With HSE12s, we obtain for O4SiTi in No. 82 (+1.5% biaxial strain in the (001) plane) a calculated VBM–CBM gap of 6.15 eV. With PBEsol, we obtain for L10 MnPd in No. 123 (-1.5% uniaxial strain along [110]) a calculated VBM–CBM gap of 0.00 eV. With HSEsol, we obtain for MgRh2Zn in No. 225 (on the lattice of MgRh2Si) a calculated VBM–CBM gap of 0.00 eV. Calculations on LiRbTe in No. 187 with HSE06 yield a calculated VBM–CBM gap of 2.86 eV. Calculations on C4GeSi3 in No. 115 with PBEsol yield a calculated VBM–CBM gap of 1.29 eV. Calculations on Sn4Se3S5 in Cm with vdW-DF2 yield a calculated VBM–CBM gap of 0.65 eV. Measurements on SnS1.25Se0.75 (alloy, P-3m1) find an optical gap of 1.71 eV (300 K, piezoreflectance). With DD-r2SCANH, we obtain for CaGe2Se4Sr in No. 10 (-1.2% biaxial strain in the (001) plane) a calculated VBM–CBM gap of 2.17 eV. With LDA, we obtain for RbCdIrBr4Cl2 in C2 (+1.2% biaxial strain in the (100) plane) a calculated VBM–CBM gap of 1.70 eV. Calculations on O3Sn2 in No. 14 with r2SCAN yield a calculated VBM–CBM gap of 1.56 eV. Calculations on CdPb2S5Sn2 in No. 166 with HSE06 yield a calculated VBM–CBM gap of 0.64 eV. Calculations on Co3CdN in Pm-3m with BEEF-vdW yield a calculated VBM–CBM gap of 0.00 eV. With HSE06, we obtain for AlGaNi in No. 38 a calculated VBM–CBM gap of 0.00 eV. Calculations on Sc2Ni4BCSi2 in Amm2 with r2SCAN yield a calculated VBM–CBM gap of 0.00 eV. With PBEsol, we obtain for BGaP2 in No. 115 (-0.5% uniaxial strain along [001]) a calculated VBM–CBM gap of 0.27 eV. Calculations on alpha-cristobalite GeO2 (+3% biaxial strain in the (110) plane) with rMGGAC yield a calculated VBM–CBM gap of 4.54 eV. When unstrained GeO2 (amorphous) is measured, the optical gap is 5.6 eV (absorption edge, fused glass). With HSE06, we obtain for BaAg2Si2 in I4/mmm a calculated VBM–CBM gap of 0.00 eV. Calculations on AlGa3NPSb2 in No. 6 with r2SCAN+SOC yield a calculated VBM–CBM gap of 0.00 eV. Calculations on ClCs2KO in No. 123 with MN12-SX (remark: doubtful: the run may have ended in a false, metastable or unconverged electronic or spin state) yield a calculated VBM–CBM gap of 0.81 eV. With HSE06, we obtain for AsCaN4P in No. 9 a calculated VBM–CBM gap of 4.51 eV. Calculations on rock-salt InN in Fm-3m (+6.75% shear strain between [110] and [001]) with vdW-DF3-opt2 yield a calculated VBM–CBM gap of 0.00 eV. Experimentally, unstrained InN (phase not stated) has a band gap of 0.7 eV (typical value). With PBEsol, we obtain for AlP2 in P6/mmm a calculated VBM–CBM gap of 0.00 eV. With LDA, we obtain for half-Heusler ScPtSb in F-43m a calculated VBM–CBM gap of 0.69 eV. With DD-r2SCANH, we obtain for Hf3Pt2SSe9 in No. 156 a calculated VBM–CBM gap of 0.86 eV. Calculations on Zr2Ni2Sn in Cmmm with r2SCAN yield a calculated VBM–CBM gap of 0.00 eV. Calculations on AlNi4Sb in F-43m with HSE06 yield a calculated VBM–CBM gap of 0.00 eV. Calculations on Na4P2Ra in No. 166 (-3% uniaxial strain along [1-100], other dimensions held) with r2SCAN+D3(BJ)+SOC yield a calculated VBM–CBM gap of 1.31 eV. Calculations on GaInSrZn2 in No. 44 with WC yield a calculated VBM–CBM gap of 0.00 eV. With LDA, we obtain for Hg2Se3TeZn2 in No. 156 a calculated VBM–CBM gap of 0.00 eV. With WC, we obtain for HfVZn in P4/nmm a calculated VBM–CBM gap of 0.00 eV. Calculations on Mg2BiAsO6 in Cmcm with HISS+SOC yield a calculated VBM–CBM gap of 5.01 eV. Calculations on cubic perovskite O3SiSr (at 15 GPa) with DD-r2SCANH yield a calculated VBM–CBM gap of 7.26 eV. With PBEsol+SOC, we obtain for Cu6SbSn in No. 225 a calculated VBM–CBM gap of 0.00 eV.